{"formula": "ZrTi6N7", "sg": "C2/m, No. 12", "xc": "PET-OMAD-S (machine-learned potential)", "minimum optical phonon frequency ω_min at the Γ point (imaginary modes negative) [cm^-1]": 176.4}
{"formula": "CsRbCl2", "sg": "P-3m1", "case": "+2% biaxial strain in the (0001) plane", "xc": "GGA-PBEsol", "cell volume per atom [Å³ per atom]": 38.9}
{"formula": "Cu2CdSnO4", "sg": "P-3m1, No. 164", "case": "+1.5% (0001) biaxial strain", "xc": "r²SCAN", "magnetization M [μ_B/atom]": 0.07}
{"formula": "Cu2ZnSiTe4", "sg": "I-42m, No. 121", "xc": "rSCAN", "remark": "doubtful: it includes the strain energy of another functional's geometry", "formation energy per atom [eV/atom]": -0.21}
{"formula": "BiSbTe3", "case": "sheet", "xc": "LDA", "ionization potential [eV]": 5.29}
{"formula": "Ag3In3GaSb", "sg": "Pm, No. 6", "case": "in the Ag3In3SnSb lattice", "xc": "r²SCAN", "computed band gap [eV]": 0.00}
{"formula": "CdSiNSb", "sg": "P3m1, No. 156", "case": "-0.75% uniaxial deformation along [1-100]", "xc": "GGA-PBE", "mean ε_trans [%]": 0.185}
{"formula": "Pb2HfTiO6", "sg": "P4/mmm, No. 123", "xc": "PBE0", "computed Eg (direct) [eV]": 4.095}
{"formula": "Sn2Ge2SSe3", "sg": "Pm, No. 6", "case": "pressure: 4 GPa", "xc": "PBEsol0", "computed band gap [eV]": 1.32}
{"formula": "trigonal Se", "case": "+2% uniaxial deformation along [11-20]", "xc": "LDA", "remark": "doubtful: it relaxed to a cell whose proportions differ from the given one's by over 8%", "cell volume per atom [Å³ per atom]": 23.1, "lab value": "unstrained Se (P3221): volume = 27.10 Å³/atom (diffraction)"}
{"formula": "TiV2", "sg": "Fd-3m, No. 227", "xc": "LDA", "remark": "without LO-TO splitting", "highest optical phonon frequency at Γ [cm^-1]": 347}
{"formula": "HfSi5N8", "sg": "Pm, No. 6", "xc": "GGA-PBEsol", "conduction-band effective mass [m_e]": 0.91}
{"formula": "β-Si3N4", "sg": "P63/m", "xc": "LDA", "computed Eg (direct) [eV]": 4.403, "lab value": "Si3N4 (c (cubic), Fd-3m): band gap = 4.8 eV"}
{"formula": "Cs2LiBiBr6", "sg": "Fm-3m", "case": "+0.5% uniaxial strain along [111]", "xc": "PBE0@PBE", "computed Eg (direct) [eV]": 4.830}
{"formula": "BiSbSe2Te", "case": "isolated sheet, +0.75% in-plane biaxial strain", "xc": "HSE06@PBE", "electron affinity χ [eV]": 4.54}
{"formula": "HfMoO5", "sg": "Pmn2_1, No. 31", "case": "-1.2% uniaxial deformation along [010]", "xc": "HSE06@PBE", "computed band gap [eV]": 2.37}
{"formula": "In2PAs", "sg": "R3m", "case": "on the lattice of In2PSb", "xc": "GGA-PBE", "avg. NN distance rNN [Å]": 2.705, "mean As-site bond distance (CN = 4) [Å]": 2.756}
{"formula": "NbMoO4", "sg": "I-4m2, No. 119", "xc": "GGA-PBE", "average DOS within approximately ±0.2 eV of the Fermi level [states/eV per atom]": 0.294, "spin polarization near EF [%]": 53.91, "highest spin magnetic moment among all atomic sites [μB]": 2.047}
{"formula": "Ag6Cr2MnF18", "sg": "P-3m1", "xc": "PBE+U", "cell volume per atom [Å³ per atom]": 14.9}
{"formula": "ZrSSe", "case": "isolated sheet", "xc": "HSE06@PBE", "electron affinity χ [eV]": 4.76}
{"formula": "wurtzite BeO", "sg": "P6_3mc, No. 186", "case": "+1% uniaxial deformation along [11-20]", "xc": "GGA-PBEsol", "static k value": 7.2, "lab value": "unstrained BeO (P63mc): static permittivity = 6.7 (at 1 GHz)"}
{"formula": "Al2AsSb", "sg": "P-4m2", "case": "-3% uniaxial strain along [100]", "xc": "r²SCAN", "hole effective mass (harmonic mean over directions) [m_e]": 0.226, "strain energy [meV atom⁻¹]": 7.709, "tension-positive uniaxial stress [GPa]": -3.194}
{"formula": "NiSb", "sg": "P6_3/mmc, No. 194", "case": "hexagonal wurtzite as starting point", "xc": "GGA-PBEsol", "average DOS within approximately ±0.2 eV of the Fermi level [states/eV per atom]": 0.700, "energy per atom referenced to the P63/mmc structure [meV atom⁻¹]": 374.9}
{"formula": "c-BP", "xc": "B3LYP", "computed band gap [eV]": 2.76, "lab value": "band gap = 2.0 eV (zinc blende)"}